FeB-type titanium monosilicide, +3% [010]/[001] shear strain / HSE06 / computed band gap 0.00 eV [expt.: unstrained TiSi (Pnma): band gap = 0 eV (metallic, no gap)]
monoclinic Si2GeC3 (space group Cm, No. 8), under biaxial strain of +0.8% in the (100) plane / rSCAN / computed band gap 2.04 eV
NiAs-type PtSn (space group P63/mmc, No. 194) / TM / volume 19.9 Å³ per atom [expt.: volume = 19.78 Å³/atom (diffraction)]
tetragonal BaAgIn6 (space group P4/mmm, No. 123) / PET-OMAD-S (machine-learned potential) / shear modulus (Hill average) 15.99 GPa / Young's modulus (Hill average) 42.75 GPa / elastic constant C11 59.98 GPa / elastic constant C12 31.38 GPa / elastic constant C13 36.63 GPa / elastic constant C33 64.36 GPa
LaYAl2O6 (space group Imm2), +0.8% uniaxial strain along [100] / HSE06@PBE / computed band gap 5.95 eV
SnMn4Se2Te3 (space group I-4m2) / HSE06 / net magnetic moment 2.00 μB per atom
tetragonal Ca2ZrO4 (space group I4/mmm, No. 139) / HSE06 / volume 14.4 Å³ per atom
trigonal LiIrS2 (space group P-3m1, No. 164) / HSE06 / bulk modulus 83 GPa
rhombohedral ordered InP0.5As0.5 (space group R-3m, No. 166) / SCAN+rVV10 / volume 26.9 Å³ per atom
AlInTe3 (space group R3m) / r2SCAN+D3(BJ) / volume 31.6 Å³ per atom
Na2ScRuO6 (space group I4/mmm) / r2SCAN / lattice constant a 5.545 Å / lattice constant c 7.844 Å / density 3.965 g/cm³ / mean distance to the nearest neighbour 2.065 Å
tetragonal LuVNO (space group P4/mmm, No. 123) / PBEsol / volume 11.3 Å³ per atom
CdZnTe2 (space group Pna21), -3.6% uniaxial strain along [001], other dimensions held / BLYP+D3(BJ) / hole mass (harmonic mean over directions) 0.185 m_e
tetragonal Pb2CdS3 (space group I4/mmm, No. 139), under biaxial strain of +1% in the (110) plane / PBEsol / energy relative to the unstrained cell 1.852 meV/atom / mean in-plane stress, positive in tension 1.329 GPa
tetragonal Sr4Ti3O10 (space group I4/mmm, No. 139) / HSE06 / lattice constant a 3.897 Å / lattice constant c 28.11 Å / density 5.089 g/cm³ / mean distance to the nearest neighbour 2.103 Å / shortest distance from Ti to its first shell of neighbours 1.935 Å / longest distance from Ti to its first shell of neighbours 1.986 Å [expt.: a = 3.9 Å (Ruddlesden-Popper n=3)]
tetragonal TiPd2NiGe2 (space group P-4m2, No. 115) / rMS-RPBEl / density of states within about 0.2 eV of the Fermi level 1.050 states/eV per atom
orthorhombic CaLaPt2Si4 (space group Amm2, No. 38) / HSE06 / formation energy -0.99 eV per atom
tetragonal ordered Sr2.5Ca0.5Cd2 (space group P4/mmm, No. 123), under biaxial strain of +1% in the (001) plane / PBEsol / density of states within about 0.2 eV of the Fermi level 0.811 states/eV per atom / energy relative to the unstrained cell 0.812 meV/atom / mean in-plane stress, positive in tension 0.444 GPa
trigonal Ba3As2S8 (space group P-3m1, No. 164) / r2SCAN / lattice constant a 6.781 Å / lattice constant c 8.829 Å / density 3.865 g/cm³ / mean distance to the nearest neighbour 2.380 Å / shortest distance from Ba to its first shell of neighbours 3.050 Å / longest distance from Ba to its first shell of neighbours 3.647 Å
PbCrF4 (space group C2/m) / r2SCAN / mean electron effective mass 1.21 electron masses
PbHg5S4Se2 (space group P3m1) / HSE06 / computed band gap 0.31 eV
cubic titanium disulfide / r2SCAN / formation energy -1.50 eV per atom [expt.: TiS2 (α, P-3m1): formation enthalpy = -1.41 eV/atom (298 K)]
tetragonal NiIrCu6 (space group P4/mmm, No. 123) / r2SCAN / computed band gap 0.00 eV
trigonal CdZn5SSe5 (space group P3m1, No. 156), ε_[11-20] = -2.4%, uniaxial / r2SCAN / volume 23.0 Å³ per atom